DFT results

At the r2SCAN level, K3ReH6 (Fm-3m) shows an average volume per atom of 15.6 Å3/atom. At the r2SCAN level, Co8IrS8 (Fm-3m) shows an average volume per atom of 13.9 Å3/atom. According to r2SCAN, MnFePt4Ga2 (P4/mmm) has an average volume per atom of 14.4 Å3/atom. At the r2SCAN+rVV10 level, BiInCl6 (C2) shows an average volume per atom of 28.7 Å3/atom. At the r2SCAN+rVV10 level, Cs2SrCdSb2 (Pmc21) shows an average volume per atom of 37.0 Å3/atom. According to r2SCAN+rVV10, Zr2TaSe6 (C2/m) has an average volume per atom of 24.9 Å3/atom. According to r2SCAN, RaGeO3 (P212121) has an average volume per atom of 18.1 Å3/atom. According to r2SCAN+rVV10, Ba2NdPaAs4 (P2/m) has an average volume per atom of 30.5 Å3/atom. At the r2SCAN+U level, Sr5La5CuNi4O20 (P1) shows an average volume per atom of 13.0 Å3/atom. At the r2SCAN level, HfIrCuSn (F-43m) shows an average volume per atom of 16.7 Å3/atom. According to r2SCAN+rVV10, SrCaPdZn (R3m) has an average volume per atom of 30.4 Å3/atom. According to r2SCAN, Cu2TiSb (P4/mmm) has an average volume per atom of 15.3 Å3/atom. At the r2SCAN level, Ba3Y2O6 (Pbam) shows an average volume per atom of 17.9 Å3/atom. At the r2SCAN+rVV10 level, C6H12N2O8 (P21/c) shows an average volume per atom of 9.0 Å3/atom. As measured, it has a volume of 9.44 Å³/atom (300 K, diffraction). At the r2SCAN level, Y3Tl5 (Cmcm) shows an average volume per atom of 26.7 Å3/atom. At the r2SCAN level, TiB (Cmcm) shows an average volume per atom of 10.6 Å3/atom. In the lab, TiB (Pnma) shows a volume of 10.67 Å³/atom (diffraction). At the r2SCAN level, Fe2NiCu (P4mm) shows an average volume per atom of 11.4 Å3/atom. At the r2SCAN level, Cs2MgHF3 (Immm) shows an average volume per atom of 18.6 Å3/atom. According to r2SCAN, NbPdGa (I4mm) has an average volume per atom of 15.5 Å3/atom. At the r2SCAN level, Y5Si3H (P63/mcm) shows an average volume per atom of 21.6 Å3/atom. According to r2SCAN, MgCu5Ge2 (P4/mmm) has an average volume per atom of 13.3 Å3/atom. According to r2SCAN, Hf2MoSn (P4/mmm) has an average volume per atom of 19.8 Å3/atom. At the r2SCAN+rVV10 level, PbCPH6Br3 (Pm) shows an average volume per atom of 17.9 Å3/atom. At the r2SCAN+U level, PuMoF6 (C2/m) shows an average volume per atom of 13.9 Å3/atom. According to r2SCAN+U, Hg2PdNpO6 (C2/m) has an average volume per atom of 13.9 Å3/atom. According to r2SCAN, Na6IrO6 (R-3) has an average volume per atom of 12.7 Å3/atom. At the r2SCAN level, PrCr2B6 (Immm) shows an average volume per atom of 9.6 Å3/atom. At the r2SCAN level, MnPd3Ag2 (Cmmm) shows an average volume per atom of 15.7 Å3/atom. According to r2SCAN, Rb3Ca2HgF9 (P-3m1) has an average volume per atom of 18.0 Å3/atom. According to r2SCAN+rVV10, La2Bi7O14 (P1) has an average volume per atom of 17.2 Å3/atom. At the r2SCAN+U level, Ba3CuPtO6 (C2/c) shows an average volume per atom of 15.7 Å3/atom. According to r2SCAN, FePd2Cu5 (Pbam) has an average volume per atom of 12.5 Å3/atom.